Simulation summary

* huntite-type GdFe3(BO3)4: LAK G_iso 58.2 GPa, isotropic Young's modulus 157 GPa, polycrystalline Poisson's ratio ν 0.347, elastic modulus C11 317 GPa, elastic modulus C12 171 GPa, elastic modulus C13 103 GPa
* triclinic K2Au2SnS4 (P-1, triclinic), on the r2SCAN+rVV10 structure: G0W0 from r²SCAN, plus r²SCAN's shift by spin-orbit coupling calculated smallest direct band-gap energy E_g,dir 3.37 eV
* orthorhombic CsCdAuS2 (Cmme, orthorhombic): B3LYP formation energy from the elements -0.90 eV atom⁻¹
* orthorhombic KClO4 (Pnma, orthorhombic): RPBE (remark: of the electrons alone, at long wavelengths) refractive index n 1.42, birefringence δ 0.00508; vs measured: refractive index = 1.47 (at 589 nm)
* tetragonal BaWO4: hybrid DFT (HSE06) a 5.657 angstrom, c-axis length 12.725 angstrom; vs measured: a = 5.614, c = 12.715 Å (tetragonal)
* Aurivillius-phase SrBi2Nb2O9 (Cmc2_1, orthorhombic): DFT-PBEsol atomic volume 13.7 Å3/atom; vs measured: volume = 13.53 Å³/atom (diffraction)
* monoclinic KEuSiS4 (P2_1, monoclinic): r²SCAN+rVV10 a 6.516 angstrom, unit-cell edge length b 6.641 angstrom, c-axis length 8.482 angstrom, β 107.75 °
* monoclinic Cu2GeS3 (Cc): OFR2 longitudinal sound velocity 5.31 km s⁻¹, transverse sound velocity v_t 2.77 km s⁻¹, Debye temperature 348 K; vs measured: longitudinal speed of sound = 5.66 km/s (298 K, ultrasonic), Debye temperature = 252 K
* orthorhombic Ba2GdInTe5 (Cmc2_1, orthorhombic), on the r2SCAN+rVV10 structure: r²SCANh calculated smallest direct band-gap energy E_g,dir 1.52 eV
* hexagonal BaV6O11 (P6_3/mmc, hexagonal): HSE06+D3 atomic volume 10.6 Å3/atom
* BaIn2O4 (P21/c): HSE06+D3 a 10.311 angstrom, unit-cell edge length b 5.789 angstrom, c-axis length 14.312 angstrom, β 109.97 °
* gamma-Si3N4 (Fd-3m, cubic): optB86b-vdW a 7.775 angstrom; vs measured: a = 7.732 Å (cubic spinel (c-Si3N4), 0 K, synchrotron x-ray powder diffraction)